First-principles data

zirconium monotelluride (ZrTe) (space group No. 187) (under biaxial strain of +0.75% in the (0001) plane) was studied in MACE-MPA-0 (machine-learned potential), where its volume equals 24 Å³/atom. In the lab, unstrained ZrTe (P-6m2) shows a volume of 23.68 Å³/atom (diffraction).

Within RPBE, copper antimony disulphide (CuSbS$_{2}$) (space group No. 62) ([001] axis strained uniaxially by +0.5%) is found to have a volume of 22 Å³/atom. In the lab, unstrained CuSbS2 (Pnma) shows a volume of 20.70 Å³/atom (diffraction).

Li$_{8}$HfO$_{6}$ (space group No. 148) was studied in GGA-PBEsol, where its volume equals 9 Å³/atom.

Within DFT-LDA, TaAsBr (space group No. 187) is found to have a volume of 20 Å³/atom.

Within PET-MAD-S 1.6 (machine-learned potential), In$_{3}$AsSb$_{2}$ (space group No. 119) is found to have a volume of 33 Å³/atom.

Within revPBE, Ni2CuSn (space group F-43m) is found to have a volume of 14 Å³/atom. In experiments on Ni2CuSn (Fm-3m), the volume is 13.05 Å³/atom (diffraction).

CoPtCu (space group P3m1) (-1.6% biaxial strain in the (0001) plane) was studied in MACE-MPA-0 (machine-learned potential), where its volume equals 13 Å³/atom.

Ge4S2SeTe (space group Pm) (+2% biaxial strain in the (001) plane) was studied in rev-vdW-DF2, where its volume equals 24 Å³/atom.

AlBN$_{2}$ (space group No. 44) ([010] axis strained uniaxially by +0.8%) was studied in r2SCAN+D3(BJ), where its volume equals 10 Å³/atom.

Cd2HgF6 (space group P-3m1) (+1.5% biaxial strain in the (0001) plane) was studied in GGA-PBEsol, where its volume equals 13 Å³/atom.

Within r²SCAN, CuBiF$_{4}$ (space group No. 166) (pressurized to 7.5 GPa) is found to have a volume of 13 Å³/atom.

Sc2InGaSe6 (space group P-3m1) was studied in PET-MAD-S 1.6 (machine-learned potential), where its volume equals 26 Å³/atom.

Al6N5P (space group Cm) was studied in PET-OMat-S (machine-learned potential), where its volume equals 12 Å³/atom.

Within PET-OMat-S (machine-learned potential), ScVAs2 (space group R-3m) (-0.8% biaxial strain in the (0001) plane) is found to have a volume of 18 Å³/atom.

Within DFT-LDA, ordered CsGeCl$_{1.5}$Br$_{1.5}$ (space group No. 115) is found to have a volume of 29 Å³/atom.

Ga4C (space group P-43m) (at 4 GPa) was studied in r²SCAN, where its volume equals 15 Å³/atom.

Within PBE+D3(BJ), WMoSe4 (space group Pmmn) (+1% biaxial strain in the (010) plane) is found to have a volume of 20 Å³/atom.

In4SbBi3 (space group Pmma) (Pmma order with 50% unlike pairs) was studied in PET-OMAD-S (machine-learned potential), where its volume equals 29 Å³/atom.

CSi3 (space group R3m) was studied in r²SCAN, where its volume equals 15 Å³/atom.

Within r²SCAN, Ca$_{6}$AuSiN$_{2}$ (space group No. 225) is found to have a volume of 22 Å³/atom.

Within PBE+U, AgCdNiF$_{6}$ (space group No. 163) is found to have a volume of 14 Å³/atom.

Within PBE+D3(BJ), W$_{3}$VS$_{6}$Se$_{2}$ (space group No. 156) is found to have a volume of 18 Å³/atom.

Within rVV10, HfSi3C2Ge2 (space group P3m1) is found to have a volume of 16 Å³/atom.

Within EAM (force field), Co$_{3}$Cu$_{4}$Pt (space group No. 156) (under biaxial strain of +1.6% in the (0001) plane) is found to have a volume of 12 Å³/atom.